First-principles data

With TM, we obtain for Si5C3 (space group P-4m2) a reflectance (589 nm) of 26.15 %, an index of refraction at 589 nm of 2.811, an optical extinction coefficient at a wavelength of 589 nm of 0.838, an index of refraction at 193 nm of 1.562 and an optical extinction coefficient at a wavelength of 193 nm of 2.664.
Calculations on Ba3IrO6 (barium iridium oxide) (space group C2/m) (biaxially strained by +1.2% in the (010) plane) with DFT-HSE06 (remark: doubtful: two programs disagree under PBEsol) yield a maximum atom-resolved spin moment of 1.722 Bohr magnetons and an E_strained − E_unstrained of 1.912 meV atom⁻¹.
Calculations on La2AgSi (lanthanum silver silicide) (space group Fm-3m) with optB86b-vdW yield an E_form of -0.5 eV atom⁻¹.
With DFT-r2SCAN, we obtain for BiInF6 (space group R-3) an elastic tensor component C13 of 18.79 GPa, an elastic tensor component C33 of 54.41 GPa, an elastic tensor component C44 of 29.58 GPa, a longitudinal acoustic velocity (polycrystalline average) of 2.490 km s⁻¹, a polycrystalline transverse sound velocity of 1.583 km s⁻¹ and an elastic-constant Debye temperature TD of 203.7 K.
Calculations on CdCu3O4 (space group Pm-3n) with DFT-r2SCAN yield an E_form of -0.8 eV atom⁻¹.
With DFT-HSE06, we obtain for PbTaNbO6 (lead tantalum niobium oxide) (space group P-1) (ordered P-1 structure with 67% unlike-atom pairs) an E_form of -2.6 eV atom⁻¹.
With MACE-MPA-0 (machine-learned potential), we obtain for intermetallic Mn4Fe8NiPt (space group C2) a lowest zone-centre optic mode frequency (negative when imaginary) of 60.06 cm-1.
Calculations on GaInSTe (space group Ima2) (pressure: 4.5 GPa) with DFT-r2SCAN (remark: doubtful: the gap is so narrow that the bands may be crossed or inverted) yield a calculated Eg of 0.1 eV.
Calculations on TaNTe (space group P4/nmm) with rVV10+SOC yield a N(E) within ~0.2 eV of EF of 0.466 states/eV per atom.
Calculations on Sr2CaSn3O9 (strontium calcium tin oxide) (space group Pm) with DFT-PBEsol yield a me* of 0.41 m_0.
With DFT-PBEsol, we obtain for W6Si3C2N (space group P2) (+0.5% biaxial strain in the (001) plane) a volume of 13 Å³ per atom.
With SCAN+rVV10, we obtain for LuCuNiGe2 (space group I-4m2) a reflectance (589 nm) of 43.80 %, an index of refraction at 589 nm of 2.626, an optical extinction coefficient at a wavelength of 589 nm of 2.354, an index of refraction at 193 nm of 1.752 and an optical extinction coefficient at a wavelength of 193 nm of 2.379.
Calculations on Sn2BAs (space group Cmcm) with SCAN+rVV10 (remark: doubtful: it includes the strain energy of another functional's geometry) yield an E_form of 0.4 eV atom⁻¹.
With DFT-PBEsol, we obtain for Mg2CdZn2S5 (magnesium cadmium zinc sulfide) (space group I-4m2) (remark: without LO-TO splitting) a maximum zone-center phonon frequency (no LO-TO splitting) of 409 cm-1.
Calculations on TiCo4Ni (space group F-43m) with DFT-r2SCAN (remark: doubtful) yield a net spin moment of 1.0 Bohr magnetons per atom.
Calculations on CdZnCs4Sb2H2 (space group Pm) (uniaxially strained by -0.5% along [001]) with DFT-HSE06 yield a calculated Eg of 1.9 eV.
Calculations on ZnMg3S3Te (space group Pm) with DFT-HSE06 yield an E_onset (α = 10 μm⁻¹) of 4.380 eV, a reflectance (589 nm) of 14.21 %, an index of refraction at 589 nm of 2.210, an optical extinction coefficient at a wavelength of 589 nm of 0.000, an index of refraction at 193 nm of 2.700 and an optical extinction coefficient at a wavelength of 193 nm of 1.304.
With SevenNet-0 (machine-learned potential), we obtain for Ta4V2MnFe (space group P4/mmm) (remark: without LO-TO splitting) a maximum zone-center phonon frequency (no LO-TO splitting) of 250 cm-1.
With DFT-r2SCAN, we obtain for In3AlScYTe6 (space group C2) (ordered C2 structure with 47% unlike-atom pairs) a density ρ of 5.416 g/cc, a mean nearest-neighbour (NN) spacing of 2.883 Å, an a-axis lattice constant of 15.04 Å, a b-axis length of 13.21 Å, a unit-cell edge length c of 7.983 Å and a β angle of the conventional unit cell of 100.7 °.
With DFT-r2SCAN, we obtain for PdCrTe4 (palladium chromium telluride) (space group P2/m) a N(E) within ~0.2 eV of EF of 0.359 states/eV per atom, an electron spin polarization in an energy window around EF of 11.67 % and a maximum atom-resolved spin moment of 3.154 Bohr magnetons.
Calculations on BaAl2Ga2O7 (barium aluminum gallium oxide) (space group P6_3/m) (pressure: 4.5 GPa) with r²SCAN+rVV10 yield a volume of 12 Å³ per atom.
With DFT-HSE06, we obtain for intermetallic MgScBi (space group P4/nmm) a calculated Eg of 0.0 eV.
With PBEsol+DMFT, we obtain for Ta4Co7Ag (space group R-3m) a largest screened d-shell local moment in the paramagnetic phase of 0.321 Bohr magnetons, a maximum instantaneous local moment of a d shell of 1.509 Bohr magnetons and a quasiparticle mass enhancement factor m*/mb of 1.412.
Calculations on Zn2TiO4 (zinc titanium oxide) (space group P4_322) (biaxially strained by +0.75% in the (001) plane) with DFT-HSE06 yield a strain component in the direction normal to (001) of -0.969 %.
Calculations on Zr3Se2Te4 (space group P-3m1) (biaxially strained by -1.5% in the (0001) plane) with r²SCAN+rVV10 yield a N(E) within ~0.2 eV of EF of 0.257 states/eV per atom, an E_strained − E_unstrained of 4.134 meV atom⁻¹ and an average in-plane stress (tensile positive) of -1.426 GPa.
With PBEsol+DMFT, we obtain for intermetallic Pd5Co2Sn (space group I4/mmm) a largest screened d-shell local moment in the paramagnetic phase of 1.900 Bohr magnetons and a maximum instantaneous local moment of a d shell of 1.991 Bohr magnetons.
Calculations on intermetallic RhPt3Pd2 (space group P4/mmm) with DFT-r2SCAN yield an a-axis lattice constant of 2.764 Å, a unit-cell edge length c of 11.72 Å, a density ρ of 16.71 g/cc and a mean nearest-neighbour (NN) spacing of 2.741 Å.
Calculations on HgO (mercury oxide) (space group R3m) with DFT-r2SCAN yield a volume of 18 Å³ per atom. As measured, HgO (Imm2) has a volume of 16.13 Å³/atom (diffraction).
Calculations on 1T-TiS2 (space group P-3m1) with r²SCAN+D3(BJ) yield a volume of 19 Å³ per atom. Experimentally, it has a volume of 18.96 Å³/atom (diffraction).
With DFT-PBEsol, we obtain for intermetallic TiFe3Tl2 (space group P4/mmm) a N(E) within ~0.2 eV of EF of 0.829 states/eV per atom, an electron spin polarization in an energy window around EF of -52.23 % and a maximum atom-resolved spin moment of 2.484 Bohr magnetons.
Calculations on C4H12Br4FeP (space group F-43m) (pressure: 1 GPa) with r²SCAN+D3(BJ) yield an a-axis lattice constant of 10.68 Å, a density ρ of 2.545 g/cc, a mean nearest-neighbour (NN) spacing of 1.403 Å, a smallest first-neighbour distance of iron of 2.333 Å, a d_max from Fe to its first coordination shell of 2.333 Å and a (V − V0)/V0 of -8.467 %.
With PBEsol+DMFT, we obtain for Zn2Ni2PtIrTi2 (space group P-4m2) a largest screened d-shell local moment in the paramagnetic phase of 0.125 Bohr magnetons, a maximum instantaneous local moment of a d shell of 1.591 Bohr magnetons and a quasiparticle mass enhancement factor m*/mb of 1.253.